First-principles data

PBE gives WC-type NbN ((10-10)-plane biaxial strain: -0.8%) a lowest optical phonon at the zone centre (negative if imaginary) of 514.3 cm⁻¹.
PBEsol predicts that Sr2GeTe3 (space group P-3m1, #164) has a mean electron effective mass of 0.20 electron masses.
PBE+D3(BJ) predicts that TiSnS3Se (space group P3m1) has a density of 4.479 g/cm³, a mean distance to the nearest neighbour of 2.517 Å, a lattice constant a of 3.558 Å, a lattice constant c of 11.55 Å and a mean distance from the Ti site to its 6 nearest neighbours of 2.508 Å.
GLLB-SC gives BN (space group P-6m2) (-3% biaxial strain in the (0001) plane) a computed smallest direct gap of 7.792 eV. In experiments on BN (hexagonal (h-BN), P63/mmc), the smallest direct gap is 6.45 eV (film, doped, 300 K, photocurrent excitation spectroscopy).
WC gives Ti3Co3GeSi2 (space group P-62m) a density of states within about 0.2 eV of the Fermi level of 0.737 states/eV per atom.
PBEsol gives Ga3InO6 (space group R3, #146) ((0001)-plane biaxial strain: +1.2%) a volume of 11 Å³ per atom.
PBE+D3(BJ) predicts that In3P2Sb (space group P3m1, #156) has a lowest optical phonon at the zone centre (negative if imaginary) of 32.37 cm⁻¹.
LDA predicts that Mn2BaAs2 (space group I4/mmm, #139) ((001)-plane biaxial strain: +1%) (remark: doubtful) has a density of states within about 0.2 eV of the Fermi level of 0.328 states/eV per atom.
HSE06@PBE gives LuAlO3 (space group P63/mmc) (-0.5% biaxial strain in the (10-10) plane) a computed band gap of 5.5 eV.
HSE06 gives ZrTi3O8 (space group C222) (+3% biaxial strain in the (010) plane) a computed smallest direct gap of 3.417 eV.
rSCAN predicts that Zn3Ge2 (space group P4/mbm, #127) (at p = 12 GPa) has a computed band gap of 0.0 eV.
HSE06 gives Ge3SiO8 (space group C2/m, #12) (uniaxial ε_[100] = -2.4%, ε_⊥ = 0) a computed smallest direct gap of 4.633 eV.